Computed values

We ran HISS on TaCo4Si5 (P4/mmm) (on the lattice of TaCo4Al5) and found that its computed band gap is 0.00 eV. We ran DFT (PBEsol) on Ni (Fm-3m) and found that its density is 9.393 g/cm³, its mean distance to the nearest neighbour is 2.448 Å, its lattice constant a is 3.462 Å and its mean distance from the Ni site to its 12 nearest neighbours is 2.448 Å. Experimentally, it has a density of 8.91 g/cm³ (fcc, 298 K) and a = 3.524 Å (face-centered cubic, 300 K). When Ba2WInO6 (Fm-3m) (on the lattice of Ba2WAlO6) is calculated with DFT (r2SCAN), the bulk modulus is 284 GPa. We ran r2SCAN+D3(BJ) on C₉H₈BrNS (P1̄) (remark: doubtful: it includes the strain energy of another functional's geometry) and found that its formation energy is 0.01 eV per atom. When Zr₃HfSe₂Te₆ (P2/m) (biaxial ε∥ = -1.2%, (010) plane) is calculated with r2SCAN+rVV10, the longest distance from Te to its first shell of neighbours is 2.925 Å and the strain normal to the (010) plane is 0.405 %. We ran hybrid DFT (HSE06) on U₂NiZnSn₂ (P6̄m2) (biaxial ε∥ = +3%, (0001) plane) and found that its net magnetic moment is 1.05 μB per atom. We ran WC on NbRu2Al3 (P4/mmm) (+2.25% shear strain between [001] and [100]) and found that its density of states within about 0.2 eV of the Fermi level is 0.741 states/eV per atom, its energy relative to the unstrained cell is 2.748 meV/atom and its shear stress is 2.733 GPa. We ran r2SCAN+D3(BJ) on Sc₂S₃ (Fddd) (pressure: 1 GPa) and found that its hole mass (harmonic mean over directions) is 0.457 m_e. We ran DFT (r2SCAN) on GaGdO₃ (Cmcm) and found that its net magnetic moment is 1.40 μB per atom. When Na₂HgSnSe₄ (I4̄2m) is calculated with hybrid DFT (HSE06), the mean electron effective mass is 0.20 electron masses. We ran hybrid DFT (HSE06) on Mg₈SeTe₇ (Fmm2) and found that its computed band gap is 3.13 eV. We ran hybrid DFT (HSE06) on Cd₄SSe₃ (Pmm2) (same cell size and shape as Hg₄SSe₃) and found that its computed band gap is 1.52 eV. When Li2MnZrSe4 (P2/m) (spins alternating (010) planes) is calculated with SOGGA, the largest spin moment on one atom is 4.184 μB. When C₁₆H₁₁IO (P1) (pressure: 2 GPa) is calculated with EV93 (remark: doubtful), the hole mass (harmonic mean over directions) is 2.064 m_e. When HfNb₃Pt₄Si₄ (Pm) is calculated with MS0, the computed band gap is 0.00 eV. We ran DFT (PBEsol) on AlCrRh₄Ga₂ (P4/mmm) and found that its longitudinal speed of sound in a polycrystal is 5.803 km/s, its transverse speed of sound in a polycrystal is 2.964 km/s and its elastic Debye temperature is 417.3 K. We ran DFT (PBEsol) on V₃MoC₄ (I4/mmm) and found that its volume is 9.1 Å³ per atom. We ran hybrid DFT (HSE06) on coesite (SiO₂) (C2/c) (biaxial ε∥ = -0.8%, (010) plane) and found that its lattice constant a is 7.135 Å, its lattice constant b is 12.47 Å, its lattice constant c is 7.121 Å, its density is 2.906 g/cm³, its mean distance to the nearest neighbour is 1.608 Å and its shortest distance from Si to its first shell of neighbours is 1.599 Å. Experiment gives SiO2 (C2/c) a = 7.146, b = 12.392, c = 7.178 Å (single crystal, single-crystal X-ray diffraction, on the paper's own axes). Experiment gives unstrained SiO2 (moganite, C2/c) a density of 2.52 g/cm³. We ran hybrid DFT (HSE06) on AgRbK₂Cl₄ (P2/m) and found that its density is 2.703 g/cm³, its mean distance to the nearest neighbour is 2.854 Å, its lattice constant a is 7.577 Å, its lattice constant b is 4.577 Å, its lattice constant c is 7.656 Å and its β of the conventional cell is 107.0 °. When WMo₅N₃ (P3m1) is calculated with PET-MAD-S 1.6 (machine-learned potential), the formation energy is -0.37 eV per atom. When RbGeCl3 (R-3) is calculated with PBEsol+D3, the computed smallest direct gap is 4.306 eV. As measured, RbGeCl3 (P21/m) has an optical gap of 3.9 eV (powder, UV-visible absorption edge). We ran DFT (r2SCAN) on TlMgBiI6 (P312) and found that its volume is 43.8 Å³ per atom. When WAg₂Ni₂ (C2/m) (biaxial ε∥ = -3%, (001) plane) is calculated with DFT (r2SCAN) (remark: doubtful), the lattice constant b is 3.219 Å and the longest distance from W to its first shell of neighbours is 3.219 Å. We ran HSE12s on W₂GaC (R3̄m) and found that its computed band gap is 0.00 eV.